Simulation summary

crystal; space group; case; expt.; theory; remark; result
CdCuAl4O8; #216; -; -; GGA-PBE; -; "highest spin moment of any atom 0.597 μ_B; mixing energy relative to CuAl2O4 and CdAl2O4 in the I41/amd structure 16.46 meV/atom"
TaNbO5; #1; Mo_Nb, 1 in 4; -; GGA-PBE; -; highest spin moment of any atom 0.768 μ_B
CrGaS2Br2; #25; isolated sheet, 1 layer; -; GGA-PBEsol; -; highest spin moment of any atom 2.697 μ_B
BaSrIn2O5; Cc; neutral In vacancy (6-fold site), 36-atom cell; -; r2SCAN meta-GGA; -; highest spin moment of any atom 0.472 μ_B
europium hexaboride (EuB6); #221; -; -; r2SCAN+rVV10; -; highest spin moment of any atom 6.707 μ_B
GeSiN2O; #8; neutral V_Ge, 30-atom cell; -; GGA-PBEsol; doubtful; highest spin moment of any atom 0.671 μ_B
mercury sulfide (HgS); #186; neutral V_Hg (site 3 of 3), 36-atom cell; -; PBE+D4; -; highest spin moment of any atom 0.000 μ_B
MnCoF4; Cmm2; -; -; SCAN; -; highest spin moment of any atom 4.619 μ_B
indium monosulfide (InS); -; P_S in a sheet, 5.56% P; -; GGA-PBEsol; -; highest spin moment of any atom 0.179 μ_B
chromium oxybromide (CrOBr); -; isolated sheet; -; r2SCAN meta-GGA; -; highest spin moment of any atom 2.453 μ_B
H2NiO2; #164; -; ordered moment = 2 μB (beta, brucite type, powder, for Ni, neutron diffraction); rev-vdW-DF2; -; highest spin moment of any atom 1.587 μ_B
Ca2Mn3O8; #12; -; ordered moment = 2.5 μB (for Mn, give or take 0.2, the larger of two Mn sites' moments, at 4 K, by neutron diffraction, on a powder); PW91+U; -; highest spin moment of any atom 3.037 μ_B
TiTaO4; #14; -; -; HSE06 hybrid DFT; -; highest spin moment of any atom 0.676 μ_B
BaFe2P2O8; #2; -; BaFe2P2O8 (R-3): ordered moment = 5 μB (for Fe, powder neutron diffraction); GGA-PBE; -; highest spin moment of any atom 3.578 μ_B
wurtzite aluminum nitride; -; Fe_Al, under -0.5% of biaxial strain in the (0001) plane, 1 in 18; -; GGA-PBEsol; -; highest spin moment of any atom 3.706 μ_B
Ge11Si; #156; neutral V_Ge (site 6 of 11), 48-atom cell; -; PBE0; -; highest spin moment of any atom 0.000 μ_B
MnNiO2(1 1 0) surface; #123; 8.7 Å film; -; DFT-LDA; not the ground state; highest spin moment of any atom 4.296 μ_B
cubic perovskite potassium nickel trifluoride; -; -; ordered moment = 2.2 μB (cubic, for Ni, 4.2 K); GGA-PBEsol; -; highest spin moment of any atom 1.500 μ_B
CuC2N2S2; #2; -; ordered moment = 0.3 μB (triclinic chain structure, for Cu, 1.4 K, powder neutron diffraction); PBE+D3(BJ); not the ground state; highest spin moment of any atom 0.441 μ_B
ordered Sn0.5Si0.5O2; #65; neutral V_Sn, under +1.5% of biaxial strain in the (001) plane ({001} on the underlying tetragonal axes), 24-atom cell; -; DFT-LDA; -; highest spin moment of any atom 0.000 μ_B
K4IrO4; I4/m; -; -; GGA-PBEsol; doubtful; highest spin moment of any atom 1.107 μ_B
MgNiTi2O6; #146; -; -; GGA-PBEsol; -; highest spin moment of any atom 1.488 μ_B
cesium chromium trichloride (CsCrCl3); #12; -; CsCrCl3 (phase not stated): ordered moment = 3.2 μB (for Cr, neutron diffraction); GGA-PBEsol; not the ground state; highest spin moment of any atom 3.319 μ_B
spinel nickel germanate; -; -; ordered moment = 2.2 μB (spinel, for Ni, neutron diffraction); r2SCAN meta-GGA; -; highest spin moment of any atom 1.653 μ_B